Calculated properties

Task: estimate the optPBE-vdW result for a Fe-for-Se substitution (FeSe) (site 1 of 2) in epsilon-indium monoselenide (Fe doping level: 6.25%).
Answer: calculated width of the largest electronic gap close to E$_F$ 0.328 eV and calculated electronic gap between occupied and empty levels 0.000 eV
When undoped InSe (P-6m2) is measured, the band gap is 1.31 eV (4 K, near-band-edge photoluminescence peak).

Q: What does DFT-r2SCAN give for a neutral interstitial O atom ($\mathrm{O_{i}}$) in La$_2$Pd$_3$AuAs$_4$ in P$\bar{4}$m2 (30-atom supercell)?
A: The maximum atomic displacement in the host lattice is 0.744 Å.

Task: estimate the DFT-r2SCAN result for a Cu-for-Ni substitution ($\mathrm{Cu_{Ni}}$) in VNi$_2$Al in P4/mmm (on 1 of 16 sublattice sites).
Answer: density of states within about 0.4 eV of the Fermi energy 0.863 states/eV per atom

Q: What does HISS give for the (010) surface of MoRhP in Pnma (3.9 Å thick film)?
A: The calculated energy band gap is 0.00 eV.

Task: estimate the MS1 result for YSb4Te7 in P-3m1.
Answer: density of states within about 0.4 eV of the Fermi energy 0.379 states/eV per atom

Q: What does HISS give for the (001) surface of Ti$_2$V$_3$C$_4$ in C2/m (19.0 Å thick film)?
A: The calculated energy band gap is 0.00 eV.

Task: estimate the BEEF-vdW result for the (100) surface of Li$_3$ClI$_2$ in Imm2 (6.4 Å thick film) (remark: doubtful: it includes the strain energy of another functional's geometry).
Answer: surface formation energy 0.19 J m⁻²

Task: estimate the DFT-HSE06 result for a (110)-cut slab of Cs$_2$In$_2$As$_2$S (~12 Å thick, indexed on the ordered crystal's axes).
Answer: calculated direct band gap 1.853 eV

Q: What does DFT-r2SCAN give for Cs$_2$NaFeBr$_6$ in I4/mmm (remark: not the ground state)?
A: The largest local magnetic moment (spin contribution) is 4.009 Bohr magnetons.

Q: What does GW (G₀W₀@r²SCAN) give for a neutral Se vacancy (VSe) (site 2 of 5) in In$_7$GaSe$_5$S$_3$ in P3m1 (48-atom supercell)?
A: The calculated width of the largest electronic gap close to E$_F$ is 1.366 eV and the calculated electronic gap between occupied and empty levels is 1.366 eV.

Task: estimate the DFT-HSE06 result for Mg substituting for Pd in PdNiGe in P4/nmm (1 in 8).
Answer: substitution energy E$_{sub}$ 1.74 eV

Task: estimate the DFT-r2SCAN result for a neutral Y antisite on the Sc site (YSc) in Y$_3$ScO$_6$ in Cmc2$_1$ (40-atom supercell).
Answer: average outward breathing displacement of the defect's nearest neighbours 0.109 Å and maximum atomic displacement in the host lattice 0.161 Å